Simulation summary

In the lab, bulk ZnS (2H, P63mc) shows a band gap of 3.91 eV (2 K, gap at Gamma). According to PBE+D3, a (10-10)-oriented surface of wurtzite ZnS (P6_3mc) (6.6 Å film) has a calculated direct gap E_g,dir of 2.443 eV. According to HSE06+D4, a (11-20)-oriented surface of rhombohedral ordered Hg0.8Zn0.2S (R3m) (4.2 Å film) has a calculated direct gap E_g,dir of 2.263 eV. According to HSE06@PBE, trigonal YLuO3 (P3m1) has a calculated direct gap E_g,dir of 6.268 eV. According to HSE06@PBE, a 2D sheet of monoclinic ordered Hf0.75Zr0.25S0.25Se1.75 (Cm) (1 layer) has a calculated direct gap E_g,dir of 1.312 eV. At the GGA-PBEsol level, a (001)-oriented surface of orthorhombic TiAg2BaSe4 (I222) (8.4 Å film) shows a calculated direct gap E_g,dir of 1.212 eV. Experimentally, bulk In2O3 (bixbyite, Ia-3) has a band gap of 2.93 eV. According to PBEsol+D3, a (0001)-oriented surface of corundum-type In2O3 (R-3c) (9.7 Å film) has a calculated direct gap E_g,dir of 1.446 eV. At the RPBE level, a (100)-oriented surface of orthorhombic ordered InP0.8As0.2 (Imm2) (4.2 Å film) shows a calculated direct gap E_g,dir of 1.926 eV. Experiment gives BN (hexagonal layered, P63/mmc) a smallest direct gap of 6.36 eV (film, 300 K, photocurrent excitation spectroscopy). According to HSE, a 2D sheet of hexagonal BN (P-6m2) (4 layers) has a calculated direct gap E_g,dir of 5.819 eV.